Calculated properties

Crystal  Symmetry  measured  Method  V/N [Å^3/atom]
cubic Eu1 Po1  Fm-3m  volume 37.93 Å³/atom (diffraction)  HSE12  39.2